Calculated properties

Task: estimate the LDA result for the (0001) surface of low quartz (silicon dioxide) (film thickness 7.3 Å).
Answer: electron affinity (EA) 5.02 eV
When SiO2 (amorphous) is measured, the electron affinity is 0.9 eV (300 K, approximate).

Task: estimate the HSEsol result for a Bi_Se^{×} center in a sheet of Bi2Te2Se (periodic cell with 35 atoms).
Answer: electron affinity (EA) 5.34 eV

Q: What does PBE+D3(BJ) give for a (11-20)-oriented GeSiCSn surface (No. 156) (film thickness 3.7 Å)?
A: The electron affinity (EA) is 4.01 eV.

Q: What does HSE06@PBE give for the (0001) surface of A-type Lu2O3 (P-3m1) (17.2 Å film)?
A: The electron affinity (EA) is 2.29 eV.
Experiment gives Lu2O3 (Ia-3) an electron affinity of 2 eV.

Task: estimate the PBEsol result for a (1 1 0)-oriented zinc-blende mercuric telluride surface (film thickness 6.9 Å).
Answer: electron affinity (EA) 4.15 eV
In the lab, HgTe (F-43m) shows an electron affinity of 5.5 eV.

Task: estimate the HSE06@PBE result for the (1 1 1) surface of Cs2ZrI6 (cesium zirconium iodide) (No. 225) (film thickness 13.3 Å).
Answer: electron affinity (EA) 3.08 eV

Q: What does rSCAN give for a two-dimensional structure of Al2SeS?
A: The electron affinity (EA) is 3.98 eV.

Q: What does r2SCAN give for a two-dimensional structure of Janus PtSSe (3-layer slab) (remark: doubtful)?
A: The electron affinity (EA) is 5.77 eV.

Task: estimate the PBE+D3(BJ) result for a two-dimensional structure of strontium bismuth oxide SrBi2O4 (No. 12) (2-layer slab).
Answer: electron affinity (EA) 2.07 eV

Task: estimate the PBE result for the (11-20) surface of PbSnSe2 (R-3m) (4.3 Å film).
Answer: electron affinity (EA) 3.23 eV

Task: estimate the LDA result for the (1 0 0) surface of magnesium zinc sulfide MgZn4S5 (No. 44) (film thickness 7.6 Å).
Answer: electron affinity (EA) 3.52 eV

Task: estimate the WC result for a (1 1 0)-oriented zinc-blende gallium(III) phosphide surface (No. 216) (film thickness 11.7 Å).
Answer: electron affinity (EA) 4.29 eV
Measurements on it find an electron affinity of 3.74 eV ((110) face, photoemission ionisation energy less the band gap).